ordered In₀.₅Ga₀.₅S (C2) / DFT-PBEsol / bulk modulus K 9 GPa
Mg₅ZnO₆ (P3̄m1), (0001) biaxial strain, ε = +2.25% / DFT-r2SCAN / direction-averaged lattice contribution to the thermal conductivity at room temperature 11.09 W/m-K / phonon thermal conductivity κph in the plane normal to c at room temperature 13.09 W/m-K / lattice thermal conductivity in the c direction at room temperature 7.085 W/m-K / directionally averaged lattice thermal conductivity at room temperature without isotope scattering 11.51 W/m-K
L12 Fe₃Ga (Pm3̄m) / HISS / volume per atom 12.8 Å^3/atom [measured: volume 12.67 Å³/atom (diffraction)]
ordered ZnS₀.₇₅Se₀.₂₅ (P4̄m2), P = 16 GPa / DFT-r2SCAN / lowest q = 0 optical phonon frequency ν_opt (minus sign if imaginary) 50.37 cm^-1 / orientationally averaged electronic relative permittivity εr,∞ 5.744 / long-wavelength refractive index n∞ averaged over polarisation directions 2.397 / refractive index difference ne − no -0.003
Cd₂HgZnTe₄ (R3m) / DFT-PBEsol (remark: doubtful) / direction-averaged lattice contribution to the thermal conductivity at room temperature 2.172 W/m-K / lattice thermal conductivity in the c direction at room temperature 1.545 W/m-K / directionally averaged lattice thermal conductivity at room temperature without isotope scattering 2.198 W/m-K
SrSnP2O8 (C2/m) / DFT-PBEsol / elastic Debye temperature θD 453.2 K
Ni₄Mg₃In₅ (P4̄3m) / PET-OMat-S (machine-learned potential) / shear modulus (VRH average) 28.26 GPa / E_VRH 74.24 GPa / elastic constant C11 112.6 GPa / elastic constant C12 43.12 GPa / elastic constant C44 24.62 GPa / Poisson's ratio (Hill) 0.313
ZrGeO4 (I41/a) / DFT-r2SCAN / lowest q = 0 optical phonon frequency ν_opt (minus sign if imaginary) 169.3 cm^-1 / direction-averaged lattice contribution to the thermal conductivity at room temperature 13.30 W/m-K / phonon thermal conductivity κph in the plane normal to c at room temperature 15.23 W/m-K / lattice thermal conductivity in the c direction at room temperature 9.435 W/m-K / directionally averaged lattice thermal conductivity at room temperature without isotope scattering 13.60 W/m-K
Mo2Al3 (C2/m) / DFT-PBEsol / volume per atom 14.9 Å^3/atom
A15 V₃Pt (Pm3̄n) / DFT (LDA) / density of electronic states g(E) within roughly 0.2 eV on either side of the Fermi level 1.395 states/eV per atom
InGaAl₂Sb₄ (P4̄m2), P = 1 GPa / DFT-PBEsol / lowest q = 0 optical phonon frequency ν_opt (minus sign if imaginary) 36.72 cm^-1 / direction-averaged lattice contribution to the thermal conductivity at room temperature 13.88 W/m-K / phonon thermal conductivity κph in the plane normal to c at room temperature 15.01 W/m-K / lattice thermal conductivity in the c direction at room temperature 11.61 W/m-K / directionally averaged lattice thermal conductivity at room temperature without isotope scattering 14.00 W/m-K
BaAu2O4 (I41/a), +2.4% uniaxial strain along [001], other dimensions held / DFT-PBEsol / static dielectric constant ε0 11.4
RbNaCdF₆ (P312) / DFT-r2SCAN / lowest q = 0 optical phonon frequency ν_opt (minus sign if imaginary) 37.10 cm^-1
AcScTeO₆ (P312), +1% axial strain in the [0001] direction / DFT-r2SCAN / strain energy 0.524 meV per atom / uniaxial stress (+ tensile, − compressive) 1.148 GPa
Mg4Sc3Ag (Im-3m) / DFT-r2SCAN (remark: doubtful: the cell and its end members may not have kept one structure) / energy relative to the composition-weighted average of MgSc and MgAg in their Pm3̄m forms 62.73 meV per atom
In₇P₂As₃Sb₂ (R3m), -0.75% axial strain in the [11̄00] direction / PET-OMat-S (machine-learned potential) (remark: without LO-TO splitting) / highest Γ-point phonon frequency 292 cm^-1
NiAgC₄N₄ (Cmcm) / r²SCAN+D3(BJ) (remark: doubtful) / effective mass of electrons 1.25 m₀
AlB₄N₅ (Imm2) / DFT-PBEsol / shear modulus (VRH average) 266.8 GPa / E_VRH 630.6 GPa / Poisson's ratio (Hill) 0.182 / empirically estimated Vickers hardness 40.29 GPa / isotropic aggregate VP 14.04 km s⁻¹
NiCu₄ (C2/m) / HISS / density of electronic states g(E) within roughly 0.4 eV on either side of the Fermi level 0.292 states/eV per atom
Cd2SO (Cm) / DFT-PBEsol / polycrystalline shear wave velocity 1.476 km s⁻¹ / elastic Debye temperature θD 183.3 K
Ti₂Pt₂GeSi (R3m) / GW (G0W0@r²SCAN) / calculated energy gap 1.35 eV
NiPtSb₂ (P3̄m1) / DFT-HSE06 / volume per atom 18.7 Å^3/atom
TiTa2NbC4 (Pmm2) / DFT-r2SCAN / resistivity ρ at 300 K 21.4 μΩ-cm
LaAuSn (P6₃mc), (0001) biaxial strain, ε = -2% / DFT-HSE06 / calculated energy gap 0.00 eV